GeSiN₂O (space group P2₁), gallium atom occupying a silicon lattice site (GaSi), 1 out of 6 by PBEsol => calculated width of the largest electronic gap close to E_F 3.468 eV, calculated E_LUMO − E_HOMO 0.000 eV
SnO₂(0001) (space group P3₁21), thickness t = 10.4 Å by HSE06+D3(BJ) => calculated lowest direct band-gap energy E_dir 3.386 eV; vs expt.: SnO2 (P42/mnm): band gap 3.5 eV (n-type electrode)
Fe₄NaSb₁₂ skutterudite by r²SCAN => DOS within ~0.4 eV of E_F 0.384 states/eV per atom, spin polarization near the Fermi level -76.40 %, maximum site-projected spin moment 1.118 Bohr magnetons; vs expt.: ordered moment 0.25 μB (for Fe)
Si₂GeSn (space group P6̄m2), neutral vacancy on the silicon sublattice (VSi) (next to 4 Si), cell size N_atoms = 32 by PBEsol => DOS within ~0.4 eV of E_F 0.195 states/eV per atom
NbFeSb (space group F-43m), Zr substituting for Nb, 25% Zr by PBEsol (remark: doubtful) => calculated width of the largest electronic gap close to E_F 0.354 eV; vs expt.: undoped NbFeSb (F-43m): band gap 0.41 eV (room-temperature FTIR reflectance)
tetragonal VIr(110), thickness t = 9.6 Å by vdW-DF-cx => DOS within ~0.2 eV of E_F 1.117 states/eV per atom
SnSi₅(112̄0) (space group P3m1), film thickness: 8.0 Å, termination: H by HSE06@PBE => calculated lowest direct band-gap energy E_dir 1.796 eV
Ga₃TeS₂, nanosheet by PBEsol => electron affinity 4.1 eV